DFT results

[DFT (PBEsol)] MnAs2O6 (P-31m, trigonal), collinear up-up-down state: computed bandgap = 0.73 eV
[hybrid DFT (HSE06)] InGa3Sb2As2 (R3m, rhombohedral), P = 8 GPa: computed bandgap = 0.56 eV
[DFT (LDA)] VPd5 (Cmmm): computed bandgap = 0.00 eV
[vdW-DF-cx] InNi8CuSn2 (P3m1, trigonal): computed bandgap = 0.00 eV
[rSCAN] CaGeCl4 (C2/m, monoclinic), lattice parameters set to CaSnCl4 values: computed bandgap = 3.19 eV
[HSE12] Au2NiSn (P4/nmm) (remark: doubtful: it relaxed to a cell whose proportions differ from the given one's by over 8%): computed bandgap = 0.00 eV
[HSE12s] CS2 (P42/mnm, tetragonal): computed bandgap = 3.79 eV
[hybrid DFT (HSE06)] CsTlTcFCl5 (Imm2, orthorhombic) (remark: doubtful: the run may have ended in a false, metastable or unconverged electronic or spin state): computed bandgap = 0.00 eV
[optPBE-vdW] ordered In0.6Al0.4P (R3m, rhombohedral): computed bandgap = 1.20 eV [lab value: In0.6Al0.4P (alloy, P63mc): band gap 2.23 eV (nanostructure, 300 K, photoluminescence)]
[HSE12s] Ba2FePbO6 (Fm-3m, cubic), P = 12 GPa (remark: not the ground state): computed bandgap = 0.00 eV
[HSE06+D3] Pt5S8Se2 (P-3m1), at 1 GPa: computed bandgap = 0.75 eV
[TASK] Hf2NbAl (Cmcm), -3% uniaxial strain along [001]: computed bandgap = 0.00 eV
[WC] LaY3Ag2 (P4/mmm, tetragonal), +3.6% [110] uniaxial strain: computed bandgap = 0.00 eV
[hybrid DFT (HSE06)] Ag2Li2TiS4 (I-42m, tetragonal), -1% [001] uniaxial strain: computed bandgap = 2.92 eV
[hybrid DFT (HSE06)] Sr2Sc2O5 (P4/mmm, tetragonal), -3% [100] uniaxial strain, lateral dimensions fixed: computed bandgap = 3.55 eV
[r2SCAN+rVV10] CSe2 (P42/mnm, tetragonal), relaxed from P41212: computed bandgap = 2.06 eV
[DD-RSH-CAM] C14H9I (Pnma, orthorhombic), P = 3 GPa: computed bandgap = 3.78 eV
[DFT (LDA)] Ni3Pt4Cu (P4/mmm, tetragonal), +3% [001] uniaxial strain: computed bandgap = 0.00 eV
[evGW@r2SCAN] SnTeS4 (P2/m, monoclinic), +3% [100]/[010] shear strain: computed bandgap = 1.45 eV
[hybrid DFT (HSE06)] GeZr3O8 (P-4m2, tetragonal): computed bandgap = 2.49 eV
[hybrid DFT (HSE06)] TiTaFeCo (F-43m, cubic), -1% (001) biaxial strain (remark: doubtful): computed bandgap = 0.00 eV
[DD-r2SCANH] fcc Ar (Fm-3m): computed bandgap = 14.49 eV [lab value: band gap 14.16 eV (limit of the j=3/2 exciton series)]
[vdW-DF-cx] Hf3Ni3Ge2Si (P-62m, hexagonal): computed bandgap = 0.00 eV
[revPBE0] RbYIn2Br6 (R3): computed bandgap = 4.87 eV